First-principles data

CaMgGeO4 (Pnma)
functional: r2SCAN
low-frequency dielectric constant: 7

Cu₃Nb₂O₈ (#2), at 300 K
functional: r2SCAN
a-axis lattice thermal conductivity: 8.7 W m-1 K-1
phonon thermal conductivity along b: 8.5 W m-1 K-1
κ_lat (c axis): 5.8 W m-1 K-1
experimental value: thermal conductivity 6.1 W/(m K) (polycrystal, 95% dense, 295 K, xenon flash)

La₅Ta₂O₁₂ (#12)
functional: r2SCAN
mean vibrational wavenumber of the La sublattice: 141 1/cm
mean vibrational wavenumber of the Ta sublattice: 163 1/cm
mean vibrational wavenumber of the O sublattice: 383 1/cm

antifluorite dilithium sulfide
functional: r2SCAN
nearest-neighbour Li–S distance: 2.46 angstrom

YPdF5 (P-1)
functional: r2SCAN
remark: without LO-TO splitting
ω_max(Γ): 568 1/cm

Ba₂PdZrO₆ (#225)
functional: r2SCAN
average energy of the polar longitudinal-optic modes: 67 meV

Ca₂In₂O₅ (#46)
functional: r2SCAN
Kurtz–Perry effective second-harmonic generation coefficient dKP: 1.41 pm/V
maximum SHG coefficient d for parallel pump and harmonic polarizations: 2.27 pm/V
Miller's delta: 0.057 pm/V

Mg₆Sn₂Si (#71)
functional: r²SCAN with spin–orbit coupling
remark: The undoped crystal's own electrons and holes change the coefficient by 10 μV/K or more up to 10¹⁸ per cm³ at 300 K, up to 10¹⁹ at 600 K and up to 10²⁰ at 900 K, and the second set's often at heavier doping and lower temperature too. Those values, of which some even have their sign reversed, hang on the gap, and on giving electrons and holes the same relaxation time. r2SCAN usually makes a gap too narrow. HSE06 gives these bands a gap of 0.26 eV
intrinsic S at 300 K: -115 uV/K
intrinsic S at 600 K: -116 uV/K
intrinsic S at 900 K: -105 uV/K

double perovskite LiNd₂IrO₆
functional: r2SCAN
mean vibrational wavenumber of the Li sublattice: 342 1/cm
mean vibrational wavenumber of the Nd sublattice: 130 1/cm
mean vibrational wavenumber of the Ir sublattice: 195 1/cm
mean vibrational wavenumber of the O sublattice: 417 1/cm

AgIrS₂ (#11), at 300 K
functional: r2SCAN
wavenumber below which vibrational modes carry 50% of the heat current: 112 1/cm
wavenumber below which vibrational modes carry 90% of the heat current: 160 1/cm

Al(SeO₄)F (#15)
functional: r2SCAN
mean vibrational wavenumber of the Al sublattice: 415 1/cm
mean vibrational wavenumber of the Se sublattice: 359 1/cm
mean vibrational wavenumber of the O sublattice: 490 1/cm
mean vibrational wavenumber of the F sublattice: 363 1/cm

Ca3Mg2Cu2Sb4 (P-3m1), at 600 K
functional: r²SCAN+rVV10
median velocity of phonons carrying heat along the best-conducting direction: 1.7 km/s
median phonon lifetime (heat-carrying modes, κ_max direction): 4.1 ps